Computed values

- trigonal selenium (space group #154), (101̄0) biaxial strain, ε = -3.6%: PBE+D3(BJ) (remark: without LO-TO splitting) highest zone-center phonon 216 cm⁻¹; vs experiment: unstrained Se (P3221): highest zone-centre phonon 237 cm⁻¹ (Raman-active A1 mode)
- Cr4 O5 (space group #63): DFT (PBEsol) largest spin moment on one atom 3.632 μB
- cubic perovskite lead metastannate, P = 9 GPa: DFT (PBEsol) electron effective mass 0.26 electron masses
- Fe1 Mn2 Te3 (space group #155), (0001) in-plane biaxial strain of -2.25%, no out-of-plane cell relaxation: DFT (PBEsol) density of states within about 0.4 eV of the Fermi level 1.045 states/eV per atom, spin polarisation near the Fermi level -41.55 %, largest spin moment on one atom 3.439 μB
- Hf1 Nb3 O8 (space group #71), (001) biaxial strain, ε = -1%: MACE-MPA-0 (machine-learned potential) energy relative to the unstrained cell 3.622 meV/atom, mean in-plane stress, positive in tension -4.839 GPa
- ordered Ga₀.₅Al₀.₅P₀.₅Sb₀.₅ (space group #156), under +3.38% shear between [11̄00] and [0001]: MS2 energy relative to the unstrained cell 2.727 meV/atom, shear stress 1.044 GPa
- TiWS3Se (space group P3m1), +1.5% biaxial strain in the (0001) plane, other dimensions held: PBE+D3(BJ) (remark: doubtful) density of states within about 0.2 eV of the Fermi level 0.286 states/eV per atom
- dhcp copper: GFN1-xTB (tight binding) volume 14 Å³ per atom; vs experiment: Cu (Fm-3m): volume 11.81 Å³/atom (diffraction)
- Br2 Cd1 O2 Zr1 (space group #99): DFT-LDA electron effective mass 0.39 electron masses
- K1 La1 O6 Sn2 (space group #25): MACE-MPA-0 (machine-learned potential) formation energy -2.3 eV per atom
- yttrium orthoaluminate (YAlO₃) (space group #155): DFT (PBE) (remark: doubtful: it includes the strain energy of another functional's geometry) formation energy -3.1 eV per atom; vs experiment: YAlO3 (perovskite, Pnma): formation enthalpy -1813.4 kJ/mol (298 K)
- Hf1 Pt1 Si1 (space group #216): DFT (r2SCAN) formation energy -1.1 eV per atom